First-principles data

Q: What does DFT (PBEsol) give for CoAl3 in P63/mmc, No. 194?
A: The volume is 14 Å³ per atom.

Task: estimate the MACE-MPA-0 (machine-learned potential) result for ScGaN2 in Cm, No. 8 (remark: doubtful: it relaxed to a cell whose proportions differ from the given one's by over 8%).
Answer: volume 11 Å³ per atom

Q: What does r²SCAN+D3(BJ) give for ZrSi3S8 in P-3m1?
A: The volume is 19 Å³ per atom.

Task: estimate the DFT (PBEsol) result for CuCoP2O7 in C2, No. 5 (at 16 GPa).
Answer: volume 10 Å³ per atom
When CuCoP2O7 (P1) at ambient pressure is measured, the volume is 10.79 Å³/atom (293 K, diffraction).